{"compound": "LiBrO3", "space_group": "P63", "method": "r²SCAN", "mean atomic volume [Å³ per atom]": 12.8}
{"compound": "trigonal In2UO6", "space_group": "#162", "method": "r²SCAN", "mean atomic volume [Å³ per atom]": 13.1}
{"compound": "trigonal Ca3N", "space_group": "#164", "method": "BEEF-vdW", "mean atomic volume [Å³ per atom]": 28.2}
{"compound": "trigonal TaW2", "space_group": "#164", "method": "r²SCAN", "mean atomic volume [Å³ per atom]": 16.5}
{"compound": "tetragonal CaPtSi", "space_group": "#109", "method": "GGA-PBEsol", "mean atomic volume [Å³ per atom]": 20.4}
{"compound": "orthorhombic Cs2Hg2BiSb", "space_group": "#25", "method": "r2SCAN+rVV10", "mean atomic volume [Å³ per atom]": 40.7}
{"compound": "monoclinic CuAsTe", "space_group": "#11", "method": "rev-vdW-DF2", "mean atomic volume [Å³ per atom]": 22.5}
{"compound": "tetragonal TiMo2C", "space_group": "#139", "method": "GGA-PBE", "mean atomic volume [Å³ per atom]": 13.6}
{"compound": "orthorhombic Ba2CdAs2", "space_group": "#36", "method": "r²SCAN", "mean atomic volume [Å³ per atom]": 32.9, "measured": "volume = 32.18 Å³/atom (150 K, diffraction)"}
{"compound": "rhombohedral silver chromium diselenide", "space_group": "#160", "method": "r2SCAN+rVV10", "mean atomic volume [Å³ per atom]": 20.8, "measured": "volume = 20.74 Å³/atom (300 K, diffraction)"}
{"compound": "trigonal Zr5AlC3H", "space_group": "#156", "method": "r²SCAN", "mean atomic volume [Å³ per atom]": 14.9}
{"compound": "triclinic K2TlAs5S9", "space_group": "#1", "method": "r2SCAN+rVV10", "mean atomic volume [Å³ per atom]": 26.5}
{"compound": "orthorhombic PaRuGa2", "space_group": "#63", "method": "GGA-PBE", "mean atomic volume [Å³ per atom]": 18.5}
{"compound": "NaNb3O8", "space_group": "Cm", "method": "r²SCAN", "mean atomic volume [Å³ per atom]": 13.3, "measured": "NaNb3O8 (Pmmn): volume = 14.05 Å³/atom (diffraction)"}
{"compound": "rhombohedral RbTlBaCr2O8", "space_group": "#160", "method": "r2SCAN+rVV10", "mean atomic volume [Å³ per atom]": 16.0}
{"compound": "hexagonal Li4BaSb2", "space_group": "#194", "method": "r²SCAN", "mean atomic volume [Å³ per atom]": 24.8}